Simulation summary

[r2SCAN] Ga2Al5Sb7 in R3m, neutral Sb vacancy (site 7 of 7), 42-atom cell, from the pure elements: defect formation energy = 3.98 eV
[rSCAN] Cu2GeSe3 in #36 (remark: doubtful: it includes the strain energy of another functional's geometry): heat of formation = -0.28 eV/atom; vs experimental value: Cu2GeSe3 (Cc): formation enthalpy = -173.9 kJ/mol (powder, 298 K, EMF with a solid Cu+ electrolyte)